{"formula": "CuMgZnAlTe4", "sg": "I-4", "xc": "PBEsol+U", "volume per atom [Å³/atom]": 29}
{"formula": "MgPt2Al", "sg": "P4/mmm", "xc": "DFT-LDA", "volume per atom [Å³/atom]": 15}
{"formula": "CaRhN", "sg": "P4_2/mmc", "xc": "HISS", "volume per atom [Å³/atom]": 16}
{"formula": "cubic YOH", "sg": "F-43m", "xc": "DFT-LDA", "volume per atom [Å³/atom]": 12}
{"formula": "A15 Zr3Sn", "sg": "Pm-3n", "xc": "DFT-LDA", "volume per atom [Å³/atom]": 21, "measured": "volume = 22.31 Å³/atom (diffraction)"}
{"formula": "ZnTeO4", "sg": "P2/c", "case": "ε_biax = +3.6% in the (010) plane", "xc": "MACE-MPA-0 (machine-learned potential)", "volume per atom [Å³/atom]": 12}
{"formula": "CaCd2ZnSe4", "sg": "R3m", "xc": "r2SCAN meta-GGA", "volume per atom [Å³/atom]": 29}
{"formula": "CdPb2As2", "sg": "R-3m", "xc": "r2SCAN+rVV10+SOC", "volume per atom [Å³/atom]": 26}
{"formula": "CrMoPd8", "sg": "P4/m", "xc": "BEEF-vdW", "remark": "not the ground state", "volume per atom [Å³/atom]": 16}
{"formula": "Ge3Ga3Sb3Se2S", "sg": "P31m", "xc": "vdW-DF3-opt2", "volume per atom [Å³/atom]": 27}
{"formula": "ordered AlSb0.75As0.25", "sg": "Pm-3m", "xc": "DFT-LDA", "volume per atom [Å³/atom]": 21}
{"formula": "rock-salt CaO", "sg": "Fm-3m", "case": "-0.8% biaxial strain in the (111) plane", "xc": "SevenNet-l3i5 (machine-learned potential)", "volume per atom [Å³/atom]": 14, "measured": "unstrained CaO (Fm-3m): volume = 13.94 Å³/atom (298 K, diffraction)"}
{"formula": "La3Ga2", "sg": "I4/mmm", "xc": "HSEsol", "volume per atom [Å³/atom]": 28}
{"formula": "Ge5Si3", "sg": "R3m", "case": "-1.2% uniaxial strain along [11-20]", "xc": "r2SCAN meta-GGA", "volume per atom [Å³/atom]": 22}
{"formula": "InSbGeTe4", "sg": "R3m", "xc": "rVV10", "volume per atom [Å³/atom]": 32}
{"formula": "La2Zr2O7", "sg": "Fd-3m", "xc": "HSE06 hybrid DFT", "volume per atom [Å³/atom]": 14, "measured": "volume = 14.35 Å³/atom (diffraction)"}